According to hybrid DFT (HSE06), monoclinic Hf5Pt2Cu3In3Sn2 (Cm) has a calculated band gap Eg of 0.37 eV.
At the DFT (r2SCAN) level, trigonal BAs3N (P312) shows a density of 3.64 g/cc, a formation energy with respect to competing phases of 58 meV/atom and a cohesive energy of the solid of 4.41 eV/atom.
According to r2SCAN+rVV10, orthorhombic LiMnO4 (Cmcm) has a volume of 11.5 Å3/atom. Experimentally, LiMnO4 (Cmcm) has a volume of 12.27 Å³/atom (diffraction).
According to r2SCANh, Na2BaSr6Si2S7 (P21/m) has a heat of formation of -1.92 eV/atom.
At the r2SCAN+rVV10 level, tetragonal Ca4Be3(SeO4)F12 (P-4) shows a bulk modulus B0 of 98 GPa.
At the DFT (PBEsol) level, tetragonal Ti17Ir18Sn (P4/mmm) shows a volume of 14.7 Å3/atom.
At the HSEsol level, triclinic In32Sn7TeS32 (P1) shows a calculated smallest direct gap of 0.95 eV, a calculated SOC-corrected band gap of 0.71 eV, a density of 4.93 g/cc and a formation energy with respect to competing phases of 25 meV/atom.
According to HSE06+D3, rhombohedral Bi4Te3S3 (R3m) has a calculated smallest direct gap of 0.56 eV, a calculated SOC-corrected band gap of 0.10 eV, a density of 7.72 g/cc and a formation energy with respect to competing phases of 15 meV/atom. In experiments on Bi2Te1.5S1.5 (alloy, R-3m), the band gap is 0.2 eV (ARPES at 10-80 K).
According to DFT (r2SCAN), MoGe2 (P6222) has a heat of formation of -0.06 eV/atom.
At the DFT (r2SCAN) level, monoclinic WRe (C2/m) shows a heat of formation of 0.09 eV/atom.
At the DFT (r2SCAN) level, triclinic Na5Ir4O12 (P-1) shows a heat of formation of -1.22 eV/atom.
At the r2SCAN+rVV10 level, orthorhombic MgCoGa4 (Pmma) shows a magnetic moment of 0.00 Bohr magnetons per atom.